DFT results

| Crystal | Space group | System | experiment | Theory | Result |
|---|---|---|---|---|---|
| scandium lithium sulfide (ScLiS2) | P3m1 | - | - | HSE06 | theoretical lowest direct band-gap energy E_dir 3.768 eV |
| radium strontium oxide (Ra4SrO5) | I4/m | using the Ba4SrO5 cell parameters | - | HSE06 | theoretical lowest direct band-gap energy E_dir 3.090 eV |
| GaSF | R3m | - | - | BEEF-vdW | theoretical lowest direct band-gap energy E_dir 3.201 eV |
| α-quartz SiO2 | - | under biaxial strain of -1% in the (0001) plane | unstrained SiO2 (P42/mnm): optical gap 8.75 eV (single crystal, 290 K, optical absorption threshold) | HSE06 | theoretical lowest direct band-gap energy E_dir 8.159 eV |
| AlBN2 | Pmn21 | +1% biaxial strain in the (100) plane | - | DD-RSH-CAM | theoretical lowest direct band-gap energy E_dir 6.859 eV |
| InGaAsSb | Pmm2 | -4.5% [100] uniaxial strain, lateral dimensions fixed | - | HSE06 | theoretical lowest direct band-gap energy E_dir 0.234 eV |
| Cs2SnCl2I2 | I4/mmm | under biaxial strain of +0.8% in the (100) plane | unstrained Cs2SnCl2I2 (I4/mmm): optical gap 2.62 eV | HSE06 | theoretical lowest direct band-gap energy E_dir 2.181 eV; strain energy per atom 0.497 meV/atom; average in-plane stress (σxx + σyy)/2 (tensile > 0) 0.220 GPa |
| ZrSe2Br2 | C2/m | under biaxial strain of -2.4% in the (001) plane | - | r2SCAN+rVV10 | theoretical lowest direct band-gap energy E_dir 1.528 eV |
| scandium gallium telluride (ScGaTe3) | Cmc21 | - | - | HSE06+D3(BJ) | theoretical lowest direct band-gap energy E_dir 0.823 eV |
| CdHgTeSe | Cm | - | - | mTASK | theoretical lowest direct band-gap energy E_dir 0.731 eV |
| Cs2AuI | R-3m | - | - | vdW-DF2 | theoretical lowest direct band-gap energy E_dir 2.912 eV |
| cesium rubidium gold bromide (CsRb2Au3Br6) | C2/m | - | - | MS-B86bl | theoretical lowest direct band-gap energy E_dir 3.767 eV |